DFT (LDA) gives Hf3Ti3GeSi2 (space group P-62m) a volume of 17 A^3/atom. As measured, O3RbU (Pm-3m) has a volume of 16.15 Å³/atom (diffraction). r²SCANh gives cubic perovskite O₃RbU a volume of 16 A^3/atom.